Calculated properties

Q: What does DFT-PBE give for orthorhombic Bi<sub>2</sub>O<sub>3</sub> (Fdd2)?
A: The average volume per atom is 19 Å^3/atom.
As measured, Bi2O3 (P-421c) has a volume of 16.91 Å³/atom (diffraction).